First-principles data

GGA-PBEsol run on zinc blende GaSb(110) surface, 4.3 Å film finished: E_surf = 0.47 J/m2
GGA-PBE run on ordered Sc2In0.5Ga0.5(11-20) surface (space group No. 187), 5.0 Å film finished: DOS within ~0.2 eV of EF = 1.860 states/eV per atom
GGA-PBEsol run on cobalt nickel silicide CoNiSi4 (space group No. 166), (11-20) slab, 5.7 Å film finished: workfunction = 4.94 eV
rev-vdW-DF2 run on PbSb2Te4 (space group No. 166) finished: unit-cell edge length a = 4.394 Å, unit cell dimension c = 41.71 Å, mass per unit volume = 6.864 g cm⁻³, mean nearest-neighbor separation = 3.109 Å, avg. interlayer spacing = 13.90 Å [observed: a = 4.35, c = 41.712 Å (X-ray diffraction)]
GGA-PBE run on Hf4Zr4C3N5 (space group P1), neutral C vacancy (next to 3 Hf and 3 Zr), 32-atom cell, from the pure elements (remark: doubtful: it includes the strain energy of another functional's geometry) finished: E_form = 1.64 eV
MACE-MPA-0 (machine-learned potential) run on MnP2O6 (space group P-31m) finished: bulk elastic modulus = 159 GPa
GGA-PBE run on AgCuIn4 intermetallic (space group No. 97) finished: DOS within ~0.2 eV of EF = 0.412 states/eV per atom
PET-OMat-S (machine-learned potential) run on Cs3VCr2F12 (space group Amm2) finished: bulk elastic modulus = 28 GPa
PET-OMAD-S (machine-learned potential) run on gold indium gallium antimonide Au3InGa2Sb2 (space group No. 25) finished: ΔEf = -0.04 eV/atom
r²SCAN run on Tl3SbTe3 (space group R3m), Zn substituting for Tl, 8.33% Zn finished: unit-cell edge length a = 11.11 Å, unit cell dimension c = 7.366 Å, average bond length at the dopant site (12 nearest neighbors) = 3.878 Å, relative change in volume per atom = 0.326 %
GGA-PBE run on LaY2 intermetallic (space group No. 187), Ca_Y (next to 12 Y), 6.25% Ca finished: DOS within ~0.4 eV of EF = 1.739 states/eV per atom
PET-MAD-S 1.6 (machine-learned potential) run on In(100) surface (space group No. 139), 6.7 Å film finished: E_surf = 0.41 J/m2 [observed: In (I4/mmm): mean surface energy 0.63 J/m² (generally measured just below melting point)]
r²SCAN run on α-cristobalite SiO2(001) surface, 5.3 Å film finished: E_vac − E_CBM = 4.40 eV [observed: SiO2 (amorphous): electron affinity 0.9 eV (298 K)]
PBE+D3(BJ) run on Sb2SeTe2 (space group No. 160), two-dimensional (2D) nanosheet, 2 layers finished: energy of cleavage = 0.50 J/m2
GGA-PBE run on ordered Zn0.5Cd0.5GeP2 (space group No. 82) finished: mean atomic volume = 21.8 Å³/atom
DFT-LDA run on Ga4TeSe3 (space group Cm) (remark: doubtful: it includes the strain energy of another functional's geometry) finished: ΔEf = -0.46 eV/atom
GGA-PBEsol run on Li2CaSiO4 (space group No. 121) finished: unit-cell edge length a = 5.024 Å, unit cell dimension c = 6.441 Å [observed: a = 5.047, c = 6.486 Å (tetragonal I-42m)]
EAM (force field) run on PtFeCoNi5 intermetallic (space group No. 71) finished: bulk elastic modulus = 192 GPa
DFT-LDA run on BAl3P2As2 (space group P3m1) finished: computed largest gap near EF = 0.721 eV, computed electronic gap between occupied and empty levels = 0.721 eV
r²SCAN run on BC8 Sn finished: mean atomic volume = 32.2 Å³/atom [observed: Sn (I41/amd): volume 27.05 Å³/atom (diffraction)]
PET-OMat-S (machine-learned potential) run on Pb4Te3S (space group Pm-3m) finished: bulk elastic modulus = 43 GPa
HSE06@PBE run on GaAlBAs3(11-20) surface (space group No. 156), 7.7 Å film finished: computed Eg^dir = 1.667 eV
GGA-PBE run on CrFe2Al (space group Fm-3m), (110) surface, 5.9 Å film (remark: doubtful) finished: computed energy band gap = 0.00 eV
r²SCAN run on AuIn2 intermetallic (space group No. 225), (110) slab, 4.6 Å film finished: mean nearest-neighbor separation = 2.844 Å, separation of the film's two opposite outermost atomic planes = 2.524 Å, minimum interatomic distance = 2.844 Å
DFT-LDA run on ordered GeS0.2Se0.4Te0.4 (space group No. 8) (remark: doubtful: it includes the strain energy of another functional's geometry) finished: ΔEf = -0.18 eV/atom
GGA-PBEsol run on ordered In0.4Al0.6P0.2As0.8(010) surface (space group No. 44), 8.2 Å film finished: VBM depth below vacuum = 5.14 eV
rev-vdW-DF2 run on WHfS2Se2 (space group No. 156), Sb_Hf, 1 in 4 finished: DOS within ~0.4 eV of EF = 0.211 states/eV per atom
GGA-PBEsol run on half-Heusler HfNiSi finished: ΔEf = -0.85 eV/atom
r²SCAN run on wurtzite AlP(11-20) surface (space group No. 186), 9.7 Å film (remark: doubtful: it includes the strain energy of another functional's geometry) finished: E_surf = 0.94 J/m2
GGA-PBEsol run on TiGeSi2O8 (space group No. 71), N_O (next to 2 Si and 1 Ti), 1 in 24 finished: net spin magnetic moment per cell = 1 μ_B, largest atomic spin magnetic moment = 0.543 μ_B
GGA-PBE run on zinc titanium oxide ZnTiO3 (space group No. 33), (010) slab, 7.6 Å film finished: E_surf = 0.92 J/m2
PET-OMat-S (machine-learned potential) run on TiMo2 (space group Fmmm), (010) surface, 11.4 Å film finished: E_surf = 2.36 J/m2